Computed values

Task: estimate the hybrid DFT (HSE06) result for Ca3WO6 (R3).
Answer: calculated smallest direct gap 5.16 eV, mass per unit volume 4.98 g/cm3 and signed distance to the hull of all other phases (positive above) 37 meV per atom

Task: estimate the r2SCAN+rVV10 result for YZr2O5Cl (P21/c).
Answer: mass per unit volume 5.30 g/cm3, signed distance to the hull of all other phases (positive above) 17 meV per atom and crystal binding energy relative to isolated atoms 7.23 eV/atom

Task: estimate the DFT (r2SCAN) result for the (11-20) surface plane of Zr3Pt4 (R-3).
Answer: WF 4.09 eV

Q: What does DFT (r2SCAN) give for ordered Mg0.25Hg0.5Cd0.25Ge0.5Si0.5P2 (P-4)?
A: The mass per unit volume is 4.72 g/cm3, the signed distance to the hull of all other phases (positive above) is 19 meV per atom and the crystal binding energy relative to isolated atoms is 3.20 eV/atom.

Task: estimate the DD-r2SCANH with spin-orbit coupling result for Pb2U3O11 (Cm).
Answer: Eg^dir − Eg (DD-r2SCANH) 0.06 eV

Q: What does DFT (r2SCAN) give for La2O2(O2) (P-1)?
A: The formation energy per atom is -3.05 eV/atom.

Task: estimate the the study of adsorption in HSE06+D4 (starting from r2SCAN's structures) result for the (114) surface of Zn3CoSe4 (P-4m2).
Answer: HSE06-D4 adsorption energy of CO -0.90 eV

Task: estimate the DFT (PBEsol) result for Ca3TeO6 (R-3).
Answer: G 49 GPa and Young's modulus 128 GPa

Task: estimate the DFT (r2SCAN) result for spinel LiTi2O4.
Answer: mass per unit volume 3.75 g/cm3, signed distance to the hull of all other phases (positive above) -11 meV per atom, crystal binding energy relative to isolated atoms 6.29 eV/atom and electronic DOS g(EF) 0.28 per eV per atom

Task: estimate the DFT (r2SCAN) result for the (110) surface plane of FeCoSb (F-43m).
Answer: surface energy 1.53 J/m²

Task: estimate the r2SCAN+rVV10 result for the (0001) surface plane of rucklidgeite (PbBi2Te4).
Answer: surface energy 0.14 J/m²

Q: What does PBEsol, Reuss's bound at 300 K give for Ti10SiSb5 (I422)?
A: The Reuss lower bound on the bulk modulus at room temperature from GGA-PBEsol is 122.9 GPa.

Q: What does DFT (r2SCAN) give for LiThCu4 (F-43m)?
A: The net spin moment is 0.00 μB/atom.

Task: estimate the r2SCAN+U+rVV10 result for Ni(BF4)F (I-4).
Answer: formation energy per atom -2.69 eV/atom

Task: estimate the DFT (r2SCAN) result for KWO3 (Pm-3m).
Answer: G 137 GPa and Young's modulus 343 GPa

Q: What does r2SCAN+rVV10 give for Ba13In14OSe12 (Cm)?
A: The mass per unit volume is 5.59 g/cm3, the signed distance to the hull of all other phases (positive above) is 46 meV per atom, the crystal binding energy relative to isolated atoms is 4.07 eV/atom and the electronic DOS g(EF) is 0.15 per eV per atom.

Task: estimate the DFT (r2SCAN) result for the (11-20) surface plane of Ca26ThC27Se9 (P3m1).
Answer: WF 2.75 eV

Q: What does DFT (r2SCAN) give for the (010) surface of Zn2TaN3 (Cmc21) (remark: on (010), C nearest to Ta, H to N)?
A: The CH4 dissociation barrier relative to the adsorbed molecule at the r2SCAN level is 0.44 eV and the ETS(CH4 dissociation, r²SCAN) is -0.19 eV.

Q: What does DFT (r2SCAN) give for TiWC2 (P63/mmc)?
A: The formation energy per atom is -0.38 eV/atom.

Q: What does r2SCAN+D4 give for ZrAs3 (P21/m) (non-spin-polarized)?
A: The formation energy per atom is -0.70 eV/atom.

Q: What does DFT (r2SCAN) give for Zr4O3 (R-3m)?
A: The formation energy per atom is -2.29 eV/atom.

Q: What does hybrid DFT (HSE06) give for θ-Al2O3?
A: The calculated band gap is 6.60 eV.
Experiment gives it a band gap of 7.4 eV (θ).

Task: estimate the hybrid DFT (HSE06) result for Zn15Hf16OsO48 (R3).
Answer: net spin moment 0.00 μB/atom

Q: What does DFT (r2SCAN) give for AlWO4 (C2/m)?
A: The B0 is 266 GPa.

Task: estimate the DFT (r2SCAN) result for the (20-1) surface plane of Ag5MgBeAl5Te12 (C2).
Answer: surface energy 0.35 J/m²

Q: What does DFT (r2SCAN) give for Mn2FeSn3 (Cmmm)?
A: The maximum local magnetic moment is 3.32 Bohr magnetons, the μ_0M_s is 0.00 T, the unsigned degree of spin polarisation at EF is 0.00 % and the energy advantage of parallel spin alignment over the best alternative arrangement is -8 meV per magnetic atom.

Task: estimate the DFT (r2SCAN) result for the (10-10) surface plane of Na2Ag3MgTe4 (P-3m1).
Answer: surface energy 0.29 J/m²

Task: estimate the r2SCAN+rVV10 result for Na2BiS2 (P-1).
Answer: formation energy per atom -0.90 eV/atom

Q: What does DFT (r2SCAN) give for Sr8O (Fm-3m)?
A: The mass per unit volume is 2.82 g/cm3, the crystal binding energy relative to isolated atoms is 2.46 eV/atom and the electronic DOS g(EF) is 0.59 per eV per atom.

Task: estimate the r2SCAN+U result for v_O× in KNiBO3 (P213) (O-rich limit).
Answer: E_f 6.13 eV

Q: What does DFT (r2SCAN) give for MnMoO4 (Cmcm)?
A: The volume per atom is 13.8 Å³ per atom.
As measured, MnMoO4 (C2/m) has a volume of 14.23 Å³/atom (diffraction).

Q: What does r2SCAN+rVV10 give for Rb3LiMgCl6 (R-3c)?
A: The calculated band gap is 5.84 eV.